Computed values

PBE gives PdNi3Ge2Si2 in Pm a cell volume per atom of 13.7 Å^3/atom.
r²SCAN gives NaAuTe in P63/mmc a cell volume per atom of 26.7 Å^3/atom. In experiments on it, the volume is 25.54 Å³/atom (diffraction).
PET-OMat-S (machine-learned potential) gives CoPdNi2Ge4 in Pm a cell volume per atom of 14.3 Å^3/atom.
PET-OMat-S (machine-learned potential) gives CuGaSn in I4mm a cell volume per atom of 18.9 Å^3/atom.
PBE gives Sr2SCl2 in Ibam a cell volume per atom of 33.9 Å^3/atom.
PBE+U predicts that CdV2As2O10 in Fdd2 has a cell volume per atom of 12.4 Å^3/atom.
PBE predicts that HfTiVN3 in P3m1 (+1.6% biaxial strain in the (10-10) plane) has a cell volume per atom of 10.3 Å^3/atom.
PET-MAD-S 1.6 (machine-learned potential) gives Na2PbClF6 in Fm-3m a cell volume per atom of 21.2 Å^3/atom.
GFN1-xTB (tight binding) predicts that In7P5As2 in R3m (-2.4% uniaxial strain along [0001]) has a cell volume per atom of 26.7 Å^3/atom.
r²SCAN predicts that Cs4CdPb3Br12 in Im-3m (+2.4% biaxial strain in the (001) plane) has a cell volume per atom of 41.4 Å^3/atom.
PET-OMat-S (machine-learned potential) predicts that CuInC2O6 in R-3 has a cell volume per atom of 11.0 Å^3/atom.
PET-OMat-S+D3(BJ) (machine-learned potential) gives Cd2HgS3 in I-4m2 (-1% biaxial strain in the (001) plane) a cell volume per atom of 25.3 Å^3/atom.
LDA predicts that HfSSe in P3m1 (-3% biaxial strain in the (0001) plane) has a cell volume per atom of 20.9 Å^3/atom.
PBEsol predicts that Zn4Te3S in P-43m (-1.6% biaxial strain in the (001) plane) has a cell volume per atom of 25.2 Å^3/atom.
PBE predicts that Al6C3As2 in R-3m has a cell volume per atom of 15.3 Å^3/atom.
PBEsol predicts that TiVCN in R3m has a cell volume per atom of 9.1 Å^3/atom.
GFN1-xTB (tight binding) predicts that laitakarite (Bi4Se3) (+3% biaxial strain parallel to (11-20)) has a cell volume per atom of 28.4 Å^3/atom. When unstrained Bi4Se3 (R-3m) is measured, the volume is 30.08 Å³/atom (diffraction).
PBEsol predicts that m-hafnium(IV) oxide (under 7.5 GPa) has a cell volume per atom of 11.0 Å^3/atom. Measurements on HfO2 (P21/c) at ambient pressure find a volume of 11.53 Å³/atom (diffraction).
GFN1-xTB (tight binding) gives zirconium disulphide (ZrS2) in I41/amd (remark: doubtful: it relaxed to a cell whose proportions differ from the given one's by over 8%) a cell volume per atom of 24.0 Å^3/atom.
PBE+U gives K2Na6Ni5O10 in Cm a cell volume per atom of 14.3 Å^3/atom.
PBE predicts that CuZn3O4 in P3m1 has a cell volume per atom of 12.3 Å^3/atom.
LDA predicts that Na2Zn3Te4 in P-43m has a cell volume per atom of 28.4 Å^3/atom.
GFN1-xTB (tight binding) predicts that Nb4SSe7 in P3m1 has a cell volume per atom of 17.3 Å^3/atom.
PET-MAD-S 1.6 (machine-learned potential) gives Ru2PtAg in P3m1 (-1.5% biaxial strain parallel to (0001)) a cell volume per atom of 14.5 Å^3/atom.